DFT results

formula, space group, system, method, B0 [GPa], observed
Ca2PdCuAs2, P-6m2, -, r2SCAN meta-GGA, 74, -
cubic perovskite SrSiO3, -, -, r2SCAN meta-GGA, 229, bulk modulus = 211 GPa (diamond-anvil cell P-V data)
ZnTa2O6, P42/mnm, -, r2SCAN meta-GGA, 207, -
TiVAl6, P4/mmm, -, r2SCAN meta-GGA, 123, -
VCrGaC, P6_3mc, -, r2SCAN meta-GGA, 157, -
K2NaAlAs2, Ibam, -, DFT (PBE), 22, -
FeTiTe, F-43m, -, r2SCAN meta-GGA, 157, -
TlAgS, Pnma, -, r2SCAN+rVV10, 49, -
Si, P2_1/m, -, r2SCAN meta-GGA, 89, Si (Fd-3m): bulk modulus = 99 GPa (experimental reference value)
CuAu3, Pmmn, -, r2SCAN meta-GGA, 154, -
MgMoAl4, F-43m, -, r2SCAN meta-GGA, 119, -
Sc3MnC4, Immm, -, r2SCAN meta-GGA, 167, -
TiWB2, Amm2, -, DFT (PBE), 282, -
Rb2NaAu3As2, R-3m, -, r2SCAN+rVV10, 30, -
ZrCo2Ge2, I4/mmm, -, r2SCAN meta-GGA, 177, -
GdRh5H3, P31m, -, r2SCAN meta-GGA, 168, -
ZnNiO2, P4/mmm, -, r2SCAN meta-GGA, 205, -
TaFeAs, Pnma, -, DFT (PBE), 229, -
Na4Ti11O24, P2_1/m, -, r2SCAN+rVV10, 62, -
CaEuAs2, P-6m2, -, r2SCAN meta-GGA, 49, -
ZrHg, Pm-3m, nonmagnetic calculation, r2SCAN meta-GGA, 117, -
Li2CaYbBi2, P-3m1, -, r2SCAN meta-GGA, 36, -
Mn2(SO4)3, P2_12_12_1, -, r2SCAN+U, 40, -
Tl2HgO2, C2/m, -, r2SCAN+rVV10, 23, -